First-principles data

PET-MAD-S 1.6 (machine-learned potential) gives rhombohedral KBiSeTe (#160) a VRH shear modulus G of 16.36 GPa, a modulus of elasticity (Hill average) of 41.29 GPa, a second-order elastic constant C11 of 53.92 GPa, a second-order elastic constant C12 of 15.75 GPa, a second-order elastic constant C13 of 19.52 GPa and a second-order elastic constant C33 of 42.92 GPa.
MGGAC predicts that SrSnS3 (R-3c) has an average electron effective mass of 0.99 mₑ.
LDA predicts that IrAsTe (P213) has a formation energy per atom of -0.5 eV atom⁻¹.
M11 predicts that Sc2GaN3 (I4/mmm) (at 9 GPa) has a theoretical electronic band gap of 6.9 eV.
SevenNet-0 (machine-learned potential) gives Ca2ScTaO6 (R-3) an average volume per atom of 13 Å^3/atom.
HSE06 gives tetragonal PdNi2Ga (#123) (biaxially strained by -1.6% in the (110) plane) (remark: doubtful: it relaxed to a cell whose proportions differ from the given one's by over 8%) a net spin moment of 0.3 μB/atom.
PBEsol gives cubic Pt (#225) (uniaxially strained by +1% along [111]) an average volume per atom of 15 Å^3/atom. Experiment gives unstrained Pt (Fm-3m) a volume of 15.08 Å³/atom (diffraction).
LDA predicts that monoclinic ZrPt3S3Se5 (#6) (remark: doubtful: it includes the strain energy of another functional's geometry) has a formation energy per atom of -0.7 eV atom⁻¹.
MACE-MPA-0 (machine-learned potential) gives tetragonal La3Ga2 (#139) (remark: doubtful: it relaxed to a cell whose proportions differ from the given one's by over 8%; without LO-TO splitting) a highest-frequency Γ mode without LO–TO splitting of 123 1/cm.
PBEsol predicts that cubic MgZrIrIn (#216) (uniaxially strained by +1.5% along [110]) (remark: doubtful) has an ε_∞ (isotropic average) of 20.51 and a n_∞ (orientational average) of 4.529.
MACE-MPA-0+D3(BJ) (machine-learned potential) predicts that monoclinic BaNbSbO6 (#8) has an average volume per atom of 16 Å^3/atom.
r²SCAN predicts that PtSn2 (Pnnm) has an average volume per atom of 23 Å^3/atom. Experiment gives PtSn2 (Fm-3m) a volume of 22.19 Å³/atom (diffraction).
HISS+SOC predicts that YSc2 (R-3m) has a theoretical electronic band gap of 0.0 eV.
PET-OMat-S (machine-learned potential) predicts that IrRuCu2Al4 (Cmm2) has a formation energy per atom of -0.6 eV atom⁻¹.
HSE06 gives tetragonal Ti3Cu4 (#139) (+1% uniaxial deformation along [001], cell otherwise fixed) a net spin moment of 0.1 μB/atom.
HISS predicts that In2Ga3Ge (Pm) has a density of states within about 0.4 eV of the Fermi energy of 0.356 states/eV per atom.